First-principles data

Task: estimate the HSE06 result for CaB2ZrO6 (space group R-3c).
Answer: density 3.601 g/cm³, mean distance to the nearest neighbour 1.549 Å, lattice constant a 4.909 Å, lattice constant c 33.00 Å and mean distance from the Zr site to its 6 nearest neighbours 2.095 Å

Task: estimate the r2SCAN result for TiIrBi (space group F-43m).
Answer: density 12.09 g/cm³, mean distance to the nearest neighbour 2.716 Å, lattice constant a 6.272 Å and mean distance from the Ir site to its 8 nearest neighbours 2.716 Å

Task: estimate the HSE06 result for ordered Cd0.5Hg0.5S (space group Cm).
Answer: density 6.086 g/cm³, mean distance to the nearest neighbour 2.552 Å, lattice constant a 13.85 Å, lattice constant b 4.179 Å, lattice constant c 7.221 Å and β of the conventional cell 100.1 °

Task: estimate the r2SCAN result for L12 Pt3Ag (+2.4% biaxial strain in the (001) plane).
Answer: density 18.20 g/cm³, mean distance to the nearest neighbour 2.792 Å, shortest distance from Ag to its first shell of neighbours 2.792 Å, longest distance from Ag to its first shell of neighbours 2.874 Å and strain normal to the (001) plane -3.499 %

Task: estimate the r2SCAN result for HfInSeS (space group R3m).
Answer: density 6.703 g/cm³, mean distance to the nearest neighbour 2.806 Å, lattice constant a 3.618 Å, lattice constant c 26.51 Å and mean distance from the Hf site to its 6 nearest neighbours 2.607 Å

Q: What does r2SCAN give for Si4C3Ge (space group P-43m) (+1% biaxial strain in the (001) plane)?
A: The density is 3.580 g/cm³, the mean distance to the nearest neighbour is 2.002 Å, the shortest distance from C to its first shell of neighbours is 1.972 Å, the longest distance from C to its first shell of neighbours is 1.976 Å and the strain normal to the (001) plane is -0.688 %.

Task: estimate the HSE06 result for BaMg2H6 (space group P4/mmm).
Answer: density 2.571 g/cm³, mean distance to the nearest neighbour 2.043 Å, lattice constant a 3.876 Å, lattice constant c 8.254 Å and mean distance from the Ba site to its 12 nearest neighbours 2.702 Å

Q: What does PBEsol give for Ca2DyS3 (space group P-3m1)?
A: The density is 4.295 g/cm³, the mean distance to the nearest neighbour is 2.784 Å, the lattice constant a is 3.942 Å, the lattice constant c is 9.732 Å and the mean distance from the Dy site to its 6 nearest neighbours is 2.779 Å.

Q: What does r2SCAN give for SrLi4P2 (space group R-3m)?
A: The density is 2.363 g/cm³, the mean distance to the nearest neighbour is 2.605 Å, the lattice constant a is 4.283 Å and the mean distance from the Li site to its first shell of neighbours is 2.664 Å.

Q: What does PBEsol give for ordered BaSe0.25Te0.75 (space group Cmmm)?
A: The density is 5.233 g/cm³, the mean distance to the nearest neighbour is 3.388 Å, the lattice constant a is 9.687 Å, the lattice constant b is 13.69 Å, the lattice constant c is 4.838 Å and the mean distance from the Ba site to its 6 nearest neighbours is 3.424 Å.

Task: estimate the r2SCAN result for HfTaZnGa (space group I-4m2).
Answer: density 12.21 g/cm³, mean distance to the nearest neighbour 2.858 Å, lattice constant a 4.120 Å, lattice constant c 7.924 Å and mean distance from the Ta site to its 12 nearest neighbours 2.876 Å

Task: estimate the r2SCAN result for SrMg2Sb2O8 (space group R-3).
Answer: density 4.868 g/cm³, mean distance to the nearest neighbour 1.990 Å, lattice constant a 5.182 Å, lattice constant c 22.34 Å and mean distance from the Sb site to its 4 nearest neighbours 1.881 Å

Task: estimate the r2SCAN result for Li2ZrF6 (space group P-31m).
Answer: density 3.719 g/cm³, mean distance to the nearest neighbour 1.999 Å, lattice constant a 4.938 Å, lattice constant c 4.632 Å and mean distance from the Zr site to its 6 nearest neighbours 2.027 Å
In experiments on it, a = 4.98, c = 4.66 Å (diffraction).

Q: What does r2SCAN give for LiHfPdGa (space group F-43m)?
A: The density is 9.827 g/cm³, the mean distance to the nearest neighbour is 2.707 Å, the lattice constant a is 6.252 Å and the mean distance from the Hf site to its 8 nearest neighbours is 2.707 Å.

Task: estimate the r2SCAN result for RuCu2Al3 (space group P4/mmm).
Answer: density 6.540 g/cm³, mean distance to the nearest neighbour 2.557 Å, lattice constant a 3.013 Å, lattice constant c 8.646 Å and mean distance from the Cu site to its 14 nearest neighbours 2.752 Å

Task: estimate the r2SCAN result for CaPdAs (space group P-6m2).
Answer: density 5.747 g/cm³, mean distance to the nearest neighbour 2.696 Å, lattice constant a 4.236 Å, lattice constant c 4.117 Å and mean distance from the Pd site to its 3 nearest neighbours 2.446 Å

Task: estimate the r2SCAN result for AuInTeSe (space group P1).
Answer: density 7.190 g/cm³, mean distance to the nearest neighbour 2.571 Å, lattice constant a 4.505 Å, lattice constant b 7.264 Å, lattice constant c 7.394 Å and mean distance from Te to its 3 nearest neighbours 2.762 Å

Q: What does r2SCAN give for K3NaMoWO8 (space group P3m1)?
A: The density is 3.819 g/cm³, the mean distance to the nearest neighbour is 2.003 Å, the lattice constant a is 6.006 Å, the lattice constant c is 7.627 Å, the mean distance from Mo to its 4 nearest neighbours is 1.769 Å and the mean distance from W to its 4 nearest neighbours is 1.779 Å.

Task: estimate the r2SCAN result for K2NaH3F6 (space group C2/m).
Answer: density 2.028 g/cm³, mean distance to the nearest neighbour 1.484 Å, lattice constant a 6.660 Å, lattice constant b 11.52 Å, lattice constant c 5.237 Å and β of the conventional cell 117.2 °

Task: estimate the r2SCAN result for CaAl2C2 (space group P-3m1).
Answer: density 3.021 g/cm³, mean distance to the nearest neighbour 2.182 Å, lattice constant a 3.461 Å, lattice constant c 6.256 Å and mean distance from the Ca site to its 12 nearest neighbours 2.868 Å

Task: estimate the PBEsol result for CaZnAsH (space group R-3m).
Answer: density 4.354 g/cm³, mean distance to the nearest neighbour 2.147 Å, lattice constant a 4.090 Å, lattice constant c 28.65 Å and mean distance from the As site to its 3 nearest neighbours 2.471 Å

Task: estimate the r2SCAN result for Mg3Cd3HfO8 (space group C2/m).
Answer: density 6.438 g/cm³, mean distance to the nearest neighbour 2.163 Å, lattice constant a 9.024 Å, lattice constant b 9.038 Å, lattice constant c 6.328 Å and β of the conventional cell 134.2 °

Q: What does PBEsol give for NaAgGa2O4 (space group R-3m) (2 + 2 superlattice)?
A: The density is 5.719 g/cm³, the mean distance to the nearest neighbour is 2.028 Å, the lattice constant a is 3.007 Å, the lattice constant c is 74.39 Å, the mean distance from Ag to its 2 nearest neighbours is 2.078 Å and the mean distance from Na to its 2 nearest neighbours is 2.093 Å.

Task: estimate the PBEsol result for Na2MnSnTe4 (space group P-4).
Answer: density 4.380 g/cm³, mean distance to the nearest neighbour 2.779 Å, lattice constant a 7.412 Å, lattice constant c 10.08 Å and mean distance from the Te site to its 4 nearest neighbours 2.924 Å